Calculated properties

NiCuZn2 (space group P4/mmm), (103) surface, no spin; r²SCAN (remark: perhaps lowered by a distortion); surface energy: 1.5 J/m²
orthorhombic CuGaTeS (space group I2_12_12_1, No. 24); r2SCAN+rVV10; density: 5.42 g cm⁻³; energy relative to competing phases: 65 meV atom⁻¹; cohesive energy: 3.62 eV/atom
orthorhombic TaPt3(010) surface (space group Pmmn, No. 59); r²SCAN; electron work function: 5.1 eV
TeO3 (space group R-3m); HSE06; calculated smallest direct band-gap energy Eg,dir: 2.46 eV; calculated energy gap including spin-orbit interaction: 2.35 eV [experimental value: TeO3 (VF3-type rhombohedral (phase I, beta-TeO3), R-3c): band gap = 3.25 eV (powder)]
Cu4Ga3AlTe8 (space group C2), (111) surface; r2SCAN+rVV10; surface energy: 0.6 J/m²
orthorhombic Ti2TaN3(150) surface (space group Immm, No. 71); r²SCAN; electron work function: 2.8 eV
monoclinic NaPrBiScO6 (space group Pc, No. 7); r²SCAN; density: 6.44 g cm⁻³; energy relative to competing phases: 14 meV atom⁻¹
tetragonal GaAsO4(110) surface (space group P-42_1m, No. 113); r²SCAN; surface energy: 0.9 J/m²
tetragonal La2Bi4Sn6O21 (space group I-42d, No. 122); r²SCAN; enthalpy of formation: -2.0 eV/atom
orthorhombic As2S3 (space group Pmn2_1, No. 31); r2SCAN+rVV10; smallest vertical gap to the next band up among states near the conduction band edge: 0.24 eV; m*e along the lightest axis: 0.68 mₑ; m*e along the heaviest axis: 1.31 mₑ; energy separation between the CBM and the opposite-spin conduction band edge: 0.00 eV; energy of the next band above the CBM at the same k-point, relative to the CBM: 0.44 eV; minimum energy spacing between the highest and second-highest valence bands near the band edge: 0.00 eV
Ce2Ho3Pa3O16 (space group P-4m2); HSE06 (remark: 4f levels left out); calculated energy band gap: 3.6 eV
orthorhombic BaCaLuSn2Se(001) surface (space group Pmmn, No. 59); r2SCAN+rVV10; surface energy: 0.4 J/m²
monoclinic Ba2PdH4(10-1) surface (space group P2_1/m, No. 11); r2SCAN+rVV10; surface energy: 0.6 J/m²
tetragonal MgGa2SiN4 (space group I-42m, No. 121); HSE06; calculated smallest direct band-gap energy Eg,dir: 4.37 eV
RbSc7Ta2B16O2 (space group P2/m); r2SCAN+rVV10; calculated energy band gap: 0.0 eV
monoclinic Na2Ti6O11 (space group C2/m, No. 12); r²SCAN; calculated smallest direct band-gap energy Eg,dir: 0.16 eV